Calculated properties

Experiment gives ZnCdSe2 (alloy, F-43m) a band gap of 2.1 eV (experimental value quoted from Adachi's 2009 compilation). With DFT-HSE06, we obtain for ZnCdSe2 (space group R3m) a calculated energy band gap of 1.7 eV.

With DFT-HSE06, we obtain for SnGeSi4C4 (space group Cm) (-3.6% biaxial strain in the (010) plane) a calculated energy band gap of 0.0 eV.

Calculations on TiNbC (space group P-3m1) (12% unlike-species pairs, P-3m1 ordering) with DFT-r2SCAN yield a calculated energy band gap of 0.0 eV.

Measurements on unstrained YCu (B2 (CsCl type), Pm-3m) find a band gap of 0 eV (a metal, no gap). Calculations on YCu (space group Cmcm) (fixed YAu cell) with DFT-HSE06 yield a calculated energy band gap of 0.0 eV.